Computed values

According to DFT-r2SCAN, TiZnGa2 (P4/mmm) has a heat of formation of -0.42 eV per atom.
At the optB86b-vdW level, Al2InGaTe2SeS (Cm) (remark: doubtful: it includes the strain energy of another functional's geometry) shows a heat of formation of -0.51 eV per atom.
According to RPA@r2SCAN, ZrV2C2 (R-3m) has a heat of formation of -0.58 eV per atom.
At the RPA@r2SCAN level, SnReS3Se (P3m1) shows a heat of formation of -0.26 eV per atom.
According to RPA@r2SCAN, TiPdB (P-3m1) has a heat of formation of -0.73 eV per atom.
According to DFT-HSE06, Mo4AuC2As (P-6m2) has a heat of formation of -0.01 eV per atom.
According to DFT-PBEsol, NbSi3C4 (P3m1) has a heat of formation of -0.05 eV per atom.
At the SevenNet-l3i5+D3(BJ) (machine-learned potential) level, Bi4Se3STe2 (Pm) shows a heat of formation of -0.33 eV per atom.
At the DFT-HSE06 level, PdCuGa4 (P4/mmm) (remark: doubtful: it includes the strain energy of another functional's geometry) shows a heat of formation of -0.32 eV per atom.
According to DFT-HSE06, Cd3BiI3 (Pm) has a heat of formation of -0.53 eV per atom.
According to r2SCAN+D3(BJ), HgGaSSe (R3m) has a heat of formation of -0.23 eV per atom.
According to r2SCAN+rVV10, AuCu (Pm-3m) has a heat of formation of -0.05 eV per atom. As measured, AuCu (P4/mmm) has a formation enthalpy of -18 kJ/mol.